Simulation summary

With BEEF-vdW, we obtain for Nb3WS8 in R-3m a volume of 21 Å³/atom. Measurements on VOCl (Pmmn) find a volume of 16.44 Å³/atom (diffraction). Calculations on VOCl in Pmmn, no. 59 with rVV10 yield a volume of 16 Å³/atom. Calculations on Bi₃AsSe₃Te₃ in R3m, no. 160 with BEEF-vdW yield a volume of 32 Å³/atom. With AM05, we obtain for BaLiN in I4mm a volume of 19 Å³/atom.